First-principles data

cubic IrCa (Pm-3m, cubic) | PBE | calculated band-gap energy 0.0 eV
rhombohedral TlFr4IBr4 (R3m, rhombohedral) | HSE06 | calculated band-gap energy 4.5 eV
rhombohedral AgCl (silver chloride) (R3m, rhombohedral) | r²SCAN | calculated band-gap energy 0.0 eV; vs lab value: AgCl (Fm-3m): band gap 3.25 eV (0 K, indirect)
LiFe2F6 (C2) | r²SCAN+U | calculated band-gap energy 0.8 eV
monoclinic VBa2O3F3 (Cm, monoclinic) | r²SCAN | calculated band-gap energy 3.3 eV
rhombohedral AuCoCl3 (R-3c, rhombohedral) | HSE06 | calculated band-gap energy 3.1 eV
tetragonal Bi2YO4Br (P4/mmm, tetragonal) | HSE06 | calculated band-gap energy 2.2 eV
monoclinic LuOCl (lutetium oxychloride) (C2/m, monoclinic) | r²SCAN+rVV10 | calculated band-gap energy 5.1 eV
tetragonal AgKTe2 (I4/mmm, tetragonal) | HSE06 | calculated band-gap energy 0.0 eV
rhombohedral Al3O4Cl (R-3, rhombohedral) | r²SCAN+rVV10 | calculated band-gap energy 4.2 eV
rhombohedral Ca5Sb2Te3Cl10 (R-3m, rhombohedral) | HSE06 | calculated band-gap energy 1.1 eV
orthorhombic HgBaSe2 (Pmc21, orthorhombic) | PBE | calculated band-gap energy 0.9 eV; vs lab value: band gap 1.56 eV (optical diffuse reflectance spectroscopy)
cubic SnSr2 (Fm-3m, cubic), start: r²SCAN | GW (G0W0@r²SCAN) | calculated band-gap energy 1.2 eV
triclinic NaSi2BO6 (P1, triclinic) | HSE06 | calculated band-gap energy 7.1 eV
rhombohedral V3AlO6 (R3, rhombohedral) | r²SCAN+rVV10 | calculated band-gap energy 0.3 eV
monoclinic SnZrSr2O6 (P21/c, monoclinic) | HSE06 | calculated band-gap energy 5.9 eV